First-principles data

formula & space group & functional & volume [Å³/atom] & measured \\
\hline
Mn5Ti4O18 & P-1 & DFT-r2SCAN & 10.2 & - \\
ZnGaAlSiAs$_4$ & I$\bar{4}$ & HSEsol & 21.7 & - \\
phosphorus oxynitride & I4$_1$/a & DFT-r2SCAN & 16.2 & - \\
TlCuHfTe3 & Cmcm & r²SCAN+rVV10 & 27.7 & - \\
Re$_7$Os$_2$Pt & Amm2 & DFT-r2SCAN & 14.5 & - \\
ScBeSi & P$\bar{6}$m2 & DFT-r2SCAN & 15.1 & - \\
SrAcGaTiO$_6$ & P2$_1$/m & PBE0 & 12.0 & - \\
Sn$_7$GeO$_{16}$ & Immm & DFT-HSE06 & 11.7 & - \\
Sn2AsP & R3m & DFT-HSE06 & 29.6 & - \\
NaMgCdAlTe$_4$ & I$\bar{4}$ & DFT-HSE06 & 34.5 & - \\
1T-PtS2 & P-3m1 & optB86b-vdW & 18.3 & volume 18.26 Å³/atom (diffraction) \\
La$_3$YCr$_4$O$_{16}$ & P$\bar{4}$ & r²SCAN+U & 13.0 & - \\
PdSnS & Pca2$_1$ & rev-vdW-DF2 & 19.6 & - \\
TiReC2 & P63/mmc & DFT-PBEsol & 9.8 & - \\
triclinic gadolinium pyrosilicate & - & DFT-r2SCAN & 12.3 & volume 12.29 Å³/atom (diffraction) \\
Cs2AgIn2GaTe6 & C2/c & DFT-r2SCAN & 39.7 & - \\
CuPt$_2$O$_4$ & I4$_1$/a & r²SCAN+U & 11.4 & - \\
calcium bromide fluoride & R$\bar{3}$m & r²SCAN+rVV10 & 22.1 & - \\
molybdic oxide & R3c & r²SCAN+U & 13.4 & MoO3 (Pnma): volume 12.69 Å³/atom (diffraction) \\
Fe$_2$VO$_5$ & C2/c & r²SCAN+U & 10.3 & - \\
Tl$_2$Hg$_5$Te$_8$ & I$\bar{4}$m2 & r²SCAN+rVV10 & 35.2 & - \\
CoPt & I4$_1$/amd & DFT-r2SCAN & 13.4 & CoPt (P4/mmm): volume 13.34 Å³/atom (diffraction) \\
MgNiO$_2$ & P4/nmm & r²SCAN+U & 9.2 & - \\
HgTe$_6$ & C2 & r²SCAN+rVV10 & 33.4 & - \\